Computed values

compound; space group; theory; result; observed
KGa3O5; P212121; DFT-r2SCAN; "energy gain upon hole self-trapping 0.92 eV; position of the hole polaron level relative to the valence band edge 2.21 eV"; -
hexagonal ordered Hf2.25Ti2.75Si3; P-62m; DFT-r2SCAN; formation energy per atom -0.84 eV atom⁻¹; -
monoclinic AlGa2IrO6; P21/m; DFT-HSE06; net magnetic moment μ 0.00 μB/atom; -
cubic BP; -; DFT-r2SCAN; V/N 11.7 A^3/atom; volume = 11.68 Å³/atom (diffraction)
hexagonal BeC3Si2; P63/mmc; DFT-r2SCAN; V/N 9.2 A^3/atom; -
(010)-oriented monoclinic CoFeGe2 surface; P21; DFT-r2SCAN; E_surf 1.23 J m-2; -
Cu24Al7Sb; Pm-3m; DFT-r2SCAN; "modulus of rigidity 53 GPa; modulus of elasticity 143 GPa"; -
monoclinic Hf7O32Sr16Tl; P2/m; DFT-r2SCAN; V/N 15.3 A^3/atom; -
cubic Li3O4V; P-43m; r2SCAN+U; theoretical direct band gap 4.30 eV; Li3O4V (Pmn21): optical gap = 3.87 eV (single crystal, UV-visible transmission edge)
orthorhombic CsCuS4; P212121; DFT-HSE06; V/N 27.9 A^3/atom; volume = 25.62 Å³/atom (diffraction)
triclinic GeKO5Ta; P-1; DFT-r2SCAN; "volumetric mass density 5.77 g/cm3; E_compound − E_competing phases 19 meV per atom; atomisation energy per atom 5.86 eV atom⁻¹"; -
rhombohedral B2Hg3O6; R-3c; DFT-r2SCAN; "volumetric mass density 7.77 g/cm3; E_compound − E_competing phases -21 meV per atom; atomisation energy per atom 4.22 eV atom⁻¹"; -
Ba11Ir4O24; I41/a; DFT-HSE06; theoretical direct band gap 0.96 eV; -
tetragonal AcO4Ta; I41/a; DFT-r2SCAN; net magnetic moment μ 0.00 μB/atom; -
orthorhombic BaSc8Sn2Te8; Pmma; DFT-r2SCAN; net magnetic moment μ 0.00 μB/atom; -
Li2HgSn2F12; R-3; r2SCAN+rVV10; formation energy per atom -2.70 eV atom⁻¹; -